MoSeS (C2/m), sheet, 1 layer
functional: optB86b-vdW
ionisation energy: 5.71 eV

SnS2 (Fd-3m), (001) surface, 13.2 Å film
functional: TPSS
ionisation energy: 6.04 eV
measured: SnS2 (2H polytype, hexagonal layered, P-3m1): ionisation energy 6.44 eV (single crystal, (001) face, 300 K, XPS valence band and secondary electron cut-off)

In2Al2Se3Te3, neutral Te-on-Se antisite (next to 1 Al and 2 In) in a sheet, 20-atom cell
functional: PBEsol
remark: doubtful
ionisation energy: 5.31 eV

zinc-blende GaN (F-43m), (110) surface, 9.7 Å film
functional: HSE06
ionisation energy: 6.55 eV
measured: GaN (P63mc): ionisation energy 7.5 eV (p-type; sum of electron affinity and band gap)

ILi(110) surface (Fm3̄m, no. 225), d_slab = 4.2 Å
functional: LDA
ionisation energy: 6.14 eV
measured: ILi (Fm-3m): ionisation energy 7.3 eV (photoemission threshold)

GeSb₂Se₂Te₂ (R3m, no. 160), atomically thin sheet, 1 ML
functional: PBE
remark: doubtful
ionisation energy: 4.40 eV

PbFCl-type BaClF(100) surface, d_slab = 8.9 Å
functional: rev-vdW-DF2
ionisation energy: 6.54 eV

Ga₄InP₅(112̄0) surface (R3m, no. 160), d_slab = 3.9 Å
functional: LAK
ionisation energy: 5.86 eV

AlN (Fm-3m), (110) surface, 22.9 Å film
functional: PBEsol
ionisation energy: 4.59 eV
measured: AlN (P63mc): ionisation energy 9.5 eV (air-exposed epitaxial film, unchanged after sputter and anneal, synchrotron ARUPS)

O₅Ta₂(110) surface (Cmmm, no. 65), d_slab = 11.0 Å
functional: PBE0@PBE
ionisation energy: 8.11 eV

AlClO (Pmmn, no. 59), atomically thin sheet, N = 3 layers
functional: PBE+D3
ionisation energy: 7.85 eV

WSSe (P-3m1), sheet, 3 layers
functional: LDA
remark: doubtful
ionisation energy: 4.67 eV

O₂Sn(010) surface (Pbca, no. 61), d_slab = 14.5 Å
functional: PBEsol
ionisation energy: 8.15 eV
measured: O2Sn (P42/mnm): ionisation energy 7.9 eV (valence band maximum relative to vacuum)

CaI₂(001) surface (Pnnm, no. 58), d_slab = 4.5 Å
functional: r2SCAN
ionisation energy: 7.05 eV

Al₂BiLaO₆(100) surface (I4̄2m, no. 121), d_slab = 10.7 Å
functional: LDA
ionisation energy: 6.41 eV

O₄SiSn(010) surface (Cmmm, no. 65), d_slab = 16.3 Å
functional: HSE06@PBE
ionisation energy: 8.48 eV